Calculated properties

Q: What does MACE-MPA-0 (machine-learned potential) give for Hf$_{6}$GaPb [Pm$\bar{3}$, cubic]?
A: The volume is 21.3 Å³ per atom.

Q: What does PBEsol give for NiAg3In8 [C2] (-0.5% uniaxial strain along [001])?
A: The volume is 20.7 Å³ per atom.

Task: estimate the LDA result for MoGeSi [I4mm, tetragonal].
Answer: volume 13.9 Å³ per atom

Task: estimate the Stillinger-Weber (force field) result for Cd4HgTe5 [R3m] (-1.6% biaxial strain in the (0001) plane).
Answer: volume 33.3 Å³ per atom

Q: What does optB88-vdW give for HfSSe [P3m1, trigonal]?
A: The volume is 24.0 Å³ per atom.

Q: What does r2SCAN give for rock salt InN [Fm$\bar{3}$m, cubic]?
A: The volume is 12.6 Å³ per atom.
When InN (P63mc) is measured, the volume is 15.39 Å³/atom (diffraction).

Task: estimate the PBE result for CoNiSi4 [P4/mmm] (+1.5% uniaxial strain along [001]).
Answer: volume 13.0 Å³ per atom

Task: estimate the LDA result for ilmenite CdSnO$_{3}$ (under uniaxial strain of -1.5% in the [0001] direction).
Answer: volume 12.6 Å³ per atom

Q: What does SevenNet-0 (machine-learned potential) give for PbCd$_{2}$SeTe$_{2}$ [Imm2, orthorhombic] (external pressure of 6 GPa) (remark: doubtful: it relaxed to a cell whose proportions differ from the given one's by over 8%)?
A: The volume is 32.5 Å³ per atom.

Q: What does PBE give for SrAl$_{2}$PbO$_{6}$ [P4/mmm, tetragonal]?
A: The volume is 11.2 Å³ per atom.

Task: estimate the PBEsol result for BaAlAsO3F2 [P-62c].
Answer: volume 14.0 Å³ per atom

Q: What does PBE+U give for Cd$_{2}$CrP$_{2}$O$_{9}$ [Cc, monoclinic]?
A: The volume is 15.0 Å³ per atom.

Q: What does EAM (force field) give for WMo$_{2}$ [Fmmm, orthorhombic] (+0.75% isotropic strain within the (001) plane)?
A: The volume is 15.9 Å³ per atom.

Q: What does LDA give for ScInO$_{3}$ [R3c, rhombohedral] (-4.5% isotropic strain within the (0001) plane)?
A: The volume is 11.4 Å³ per atom.

Task: estimate the LDA result for Cu$_{4}$CoNiSn$_{2}$ [Amm2, orthorhombic] (under uniaxial strain of -2.4% in the [001] direction).
Answer: volume 12.8 Å³ per atom

Q: What does PBE+U give for FeF$_{2}$ [P4$_{2}$/mnm, tetragonal]?
A: The volume is 12.6 Å³ per atom.
Measurements on it find a volume of 12.17 Å³/atom (diffraction).

Task: estimate the PBEsol result for Ga$_{2}$TeS [R$\bar{3}$m, rhombohedral].
Answer: volume 20.8 Å³ per atom

Task: estimate the PBE result for Tl3PBr6 [Fm-3m] (at 1 GPa).
Answer: volume 34.3 Å³ per atom

Task: estimate the PBE result for PtCuSn2 [P-3m1].
Answer: volume 20.2 Å³ per atom

Task: estimate the PET-OMat-S (machine-learned potential) result for Ni$_{7}$Al$_{2}$Ga$_{2}$ [P$\bar{6}$m2, hexagonal] (-2% isotropic strain within the (0001) plane).
Answer: volume 12.0 Å³ per atom

Task: estimate the PBE result for In$_{2}$GaAlS$_{6}$ [P$\bar{6}$m2, hexagonal].
Answer: volume 21.4 Å³ per atom

Task: estimate the PBEsol result for NaLuS$_{2}$ [R$\bar{3}$m, rhombohedral] (under uniaxial strain of +3% in the [1$\bar{1}$00] direction).
Answer: volume 21.5 Å³ per atom
Experiment gives unstrained NaLuS2 (R-3m) a volume of 21.69 Å³/atom (300 K, diffraction).

Task: estimate the PET-OMat-S (machine-learned potential) result for Ni4AuCuSn2 [R-3m] (-3.6% biaxial strain in the (10-10) plane).
Answer: volume 13.9 Å³ per atom

Q: What does PET-MAD-S 1.6 (machine-learned potential) give for paraelectric CsH$_{2}$PO$_{4}$?
A: The volume is 14.5 Å³ per atom.
Experimentally, CsH2PO4 (P21/m) has a volume of 14.67 Å³/atom (diffraction).

Q: What does GFN1-xTB (tight binding) give for SnSi2 [Imm2]?
A: The volume is 25.0 Å³ per atom.

Q: What does PBEsol give for Co$_{2}$Pd [Cmcm, orthorhombic] (nonmagnetic calculation)?
A: The volume is 11.8 Å³ per atom.

Task: estimate the PBE result for double perovskite Sr$_{2}$MgWO$_{6}$ [I4/m, tetragonal].
Answer: volume 12.7 Å³ per atom

Q: What does PET-OMat-S (machine-learned potential) give for CuPt-type InAlP$_{2}$?
A: The volume is 23.5 Å³ per atom.

Task: estimate the MACE-MPA-0 (machine-learned potential) result for SrPbZr$_{2}$O$_{6}$ [I$\bar{4}$2m, tetragonal] (-1.5% isotropic strain within the (001) plane).
Answer: volume 14.2 Å³ per atom

Q: What does PBE give for WMoN$_{2}$ [P3m1, trigonal]?
A: The volume is 10.2 Å³ per atom.

Q: What does LDA give for 1T-TiSe2 [P-3m1] (-3.6% biaxial strain in the (0001) plane)?
A: The volume is 18.8 Å³ per atom.
Measurements on unstrained TiSe2 (P-3m1) find a volume of 21.60 Å³/atom (diffraction).

Task: estimate the LDA result for InGaS2 [R3m].
Answer: volume 22.8 Å³ per atom